First-principles data

PBE predicts that Ti3Te4 (C2/m, monoclinic) (biaxial ε∥ = +1%, (001) plane) has a calculated bandgap energy of 0.0 eV. PBE predicts that NbP (Pnma, orthorhombic) (biaxial ε∥ = +3.6%, (100) plane) has a calculated bandgap energy of 0.0 eV. Experimentally, unstrained NbP (I41md) has a band gap of 0 eV (a metal, no gap). vdW-DF-C09 predicts that ordered YBiSe1.5Te1.5 (Cm, monoclinic) (biaxial ε∥ = -4.5%, (100) plane) has a calculated bandgap energy of 1.0 eV. rev-vdW-DF2 predicts that Sn4S2SeTe (Pm) (-1% biaxial strain in the (001) plane) has a calculated bandgap energy of 0.3 eV. HSE06 predicts that ScAlP2 (P3m1, trigonal) (at p = 1 GPa) has a calculated bandgap energy of 2.5 eV. PBE0 predicts that ordered Ge1.5Sn1.5N4 (P-6, hexagonal) has a calculated bandgap energy of 2.5 eV. HSE06@PBE predicts that LuTaO4 (P2/c, monoclinic) has a calculated bandgap energy of 6.3 eV. revPBE gives a two-dimensional crystal of InBiPBr (+4% in-plane biaxial strain) (remark: doubtful: the gap is so narrow that the bands may be crossed or inverted) a calculated bandgap energy of 0.0 eV. B3LYP gives MgMnOS (Cm, monoclinic) a calculated bandgap energy of 2.1 eV. r²SCAN predicts that TaMoC2 (R-3m, rhombohedral) (+3.6% biaxial strain parallel to (10-10), zero out-of-plane strain) has a calculated bandgap energy of 0.0 eV. HSE06 gives W2MoSi6 (C222, orthorhombic) (+2.4% biaxial strain parallel to (100), zero out-of-plane strain) a calculated bandgap energy of 0.3 eV. LDA (VWN)+SOC gives CdCl2 (R-3m, rhombohedral) (biaxial ε∥ = -1.5%, (0001) plane) a calculated bandgap energy of 3.2 eV. When unstrained CdCl2 (R-3m) is measured, the band gap is 6.4 eV (single crystal, near-normal-incidence reflectance).